{"formula": "tialite (TiAl2O5)", "case": "palladium substituting for titanium (Pd_Ti), site fraction 1/6", "xc": "r²SCAN", "ΔE_sub [eV]": 9.69}
{"formula": "ordered Rb0.25K0.75GaH", "sg": "Pm", "xc": "r²SCAN", "average distance between Rb and its 4 nearest neighbours [angstrom]": 2.799}
{"formula": "Nb2C", "sg": "P-3m1", "case": "silicon substituting for carbon (Si_C), site fraction 1/9", "xc": "BEEF-vdW", "ΔE_sub [eV]": 3.02}
{"formula": "CuRbCl3", "sg": "I4/mcm", "xc": "r²SCAN", "mean atomic volume [Å³/atom]": 24.1, "experiment": "CuRbCl3 (Pbcn): volume = 25.63 Å³/atom (diffraction)"}
{"formula": "Ta2Zr4C5", "sg": "C2/m", "xc": "PBEsol", "Debye temperature from elastic wave velocities [K]": 584.0}
{"formula": "Cd2Sm", "case": "slab model of the (10-10) surface, about 9 Å thick, with indium in place of the outermost cadmium", "xc": "PBEsol", "mean nearest-neighbour (NN) spacing [angstrom]": 3.058, "vertical height h between the lowest and highest atoms [angstrom]": 7.433, "nearest-neighbour distance from a substitution site to the rest of the slab [angstrom]": 3.024}
{"formula": "MoPd5", "sg": "Cmmm", "xc": "r²SCAN", "average DOS within approximately ±0.2 eV of the Fermi level [states/eV per atom]": 0.793}
{"formula": "MgRh2Si", "sg": "Cmcm", "case": "(001) surface, 7.0 Å film", "xc": "HSE06", "E_vac − E_F [eV]": 3.81}
{"formula": "SrSb2Se4", "sg": "Fdd2", "case": "neutral Sb-on-Sr antisite, 28-atom cell", "xc": "r²SCAN", "theoretical largest energy gap near the Fermi level [eV]": 0.998, "theoretical energy gap between occupied and unoccupied states [eV]": 0.000}
{"formula": "Cu3Au-type InPt3", "case": "germanium substituting for indium (Ge_In), site fraction 1/8", "xc": "LDA", "remark": "doubtful: it includes the strain energy of another functional's geometry", "ΔE_sub [eV]": 0.29}
{"formula": "BaBiCuS3", "sg": "Cmcm", "xc": "WC", "remark": "doubtful: it includes the strain energy of another functional's geometry", "ΔE_f [eV/atom]": -0.98}
{"formula": "ordered InP0.625Sb0.375", "sg": "P1", "case": "arsenic substituting for antimony (As_Sb) (site 1 of 3), site fraction 1/6", "xc": "HSEsol", "theoretical energy gap between occupied and unoccupied states [eV]": 0.000}
{"formula": "Bi2PbTe3Se", "sg": "Pm", "xc": "MACE-MPA-0 (machine-learned potential)", "remark": "doubtful: it includes the strain energy of another functional's geometry", "ΔE_mix vs. R-3m PbBi2Te4 and R-3m PbBi2Se4 [meV/atom]": 6.978}
{"formula": "chalcopyrite GaCuSe2", "case": "hafnium substituting for copper (Hf_Cu), site fraction 1/8", "xc": "r2SCAN+rVV10", "remark": "doubtful: the moment doesn't fit the electron count, so bands are partly filled on this k-mesh", "theoretical largest energy gap near the Fermi level [eV]": 0.452, "theoretical energy gap between occupied and unoccupied states [eV]": 0.000, "experiment": "undoped GaCuSe2 (I-42d): band gap = 1.64 eV"}
{"formula": "SnGe3SeSTe2", "sg": "Pm", "xc": "HSE06", "remark": "doubtful: it includes the strain energy of another functional's geometry", "ΔE_mix vs. R3m SnGe3Se2Te2 and R3m SnGe3S2Te2 [meV/atom]": 5.761}
{"formula": "Cu5Pt6Sb", "case": "slab model of the (001) surface, slab thickness of about 12 Å, surface indexed in the ordered cell", "xc": "HSE06", "average DOS within approximately ±0.2 eV of the Fermi level [states/eV per atom]": 0.279}
{"formula": "Bi5Au3Sb", "sg": "P31m", "case": "(10-10)-oriented surface, 11.7 Å thick film", "xc": "r²SCAN", "E_vac − E_F [eV]": 4.09}
{"formula": "YNiAu", "sg": "P21/c", "case": "(001) surface, 3.4 Å film", "xc": "r2SCAN+rVV10", "average DOS within approximately ±0.2 eV of the Fermi level [states/eV per atom]": 0.587}
{"formula": "Ru2SrGe2", "sg": "I4/mmm", "xc": "HSE06", "theoretical band gap [eV]": 0.00}
{"formula": "Al6TiSc", "sg": "P4/mmm", "case": "neutral aluminum on the scandium site (Al_Sc), 32-atom cell, μ_i = μ_i(pure element)", "xc": "optB86b-vdW", "remark": "doubtful: it includes the strain energy of another functional's geometry", "E_form [eV]": 2.54}
{"formula": "AuAgCs6O2", "sg": "P-6m2", "xc": "PBEsol", "CBM effective mass [m0]": 0.50}
{"formula": "Ni5Fe4", "sg": "I4/mmm", "case": "(100)-oriented surface, 11.3 Å thick film", "xc": "HISS", "net magnetization [μB per atom]": 1.86}
{"formula": "Bi5SbS2Te7", "sg": "Cm", "xc": "vdW-DF2", "hole effective mass m_h* harmonically averaged over directions [m0]": 0.309}
{"formula": "MnMgLi2F6", "sg": "R3", "case": "lead substituting for lithium (Pb_Li) (site 1 of 2), site fraction 1/8", "xc": "WC", "total spin magnetic moment of the cell [μ_B]": 19, "maximum atom-resolved spin moment [μ_B]": 4.556}
{"formula": "ordered HfS1.5Te0.5", "case": "neutral vacant hafnium site (Va_Hf) (4-fold site) in a sheet, 36-atom cell, μ_i = μ_i(pure element)", "xc": "optB88-vdW", "remark": "doubtful: it includes the strain energy of another functional's geometry", "E_form [eV]": 6.01}
{"formula": "Mg2Si", "sg": "Pnma", "case": "aluminum substituting for silicon (Al_Si), site fraction 1/16", "xc": "r²SCAN", "ΔE_sub [eV]": 1.00}
{"formula": "Al4RhYGe2", "sg": "R-3m", "case": "neutral vacant germanium site (Va_Ge), 32-atom cell, μ_i = μ_i(pure element)", "xc": "PET-OMAD-S (machine-learned potential)", "E_form [eV]": 2.12}
{"formula": "Nb3Sc6Li2NaN12", "sg": "Fmm2", "xc": "HSE06", "crystallographic density D_x [g cm⁻³]": 4.720, "mean nearest-neighbour (NN) spacing [angstrom]": 2.066, "cell parameter a [angstrom]": 6.248, "b [angstrom]": 9.034, "lattice constant c [angstrom]": 18.78, "average distance between Li and its 6 nearest neighbours [angstrom]": 2.276}
{"formula": "Zn10Ni2Sc", "sg": "P-1", "case": "cobalt substituting for nickel (Co_Ni), site fraction 1/4", "xc": "HSE03", "average DOS within approximately ±0.4 eV of the Fermi level [states/eV per atom]": 0.355}
{"formula": "Ni3PdZr3As4", "sg": "Pm", "case": "neutral palladium on the nickel site (Pd_Ni) (11-fold site), 33 atoms per supercell", "xc": "HISS", "average DOS within approximately ±0.4 eV of the Fermi level [states/eV per atom]": 0.163}
{"formula": "Ga2CoIr2FeHf2", "sg": "P-4m2", "xc": "PBEsol", "cell parameter a [angstrom]": 4.330, "lattice constant c [angstrom]": 6.154}
{"formula": "Mo2W3Nb", "sg": "Imma", "xc": "SevenNet-l3i5 (machine-learned potential)", "mean atomic volume [Å³/atom]": 16.4}